Simulation summary

B3LYP gives B2 CsBr (based on the r²SCAN-rVV10 crystal structure) a calculated least direct gap of 6.15 eV. Measurements on it find a band gap of 7.3 eV.
HSE06 predicts that cubic Zr₃N₄ has a calculated band gap of 1.56 eV. In the lab, Zr3N4 (I-43d) shows a band gap of 1.6 eV (cubic (c-Zr3N4)).
r2SCANh predicts that EuPO4 [P21/c] has an energy of formation of -3.01 eV/atom. Experimentally, it has a formation enthalpy of -1870 kJ/mol (powder, 298 K, oxide melt solution calorimetry).
B3LYP gives HoB₂ [P6/mmm] a lattice constant a of 3.290 Å and a lattice constant c of 3.861 Å. Measurements on HoB2 (P6/mmm) find a = 3.279, c = 3.811 Å (AlB2 type, X-ray powder diffraction).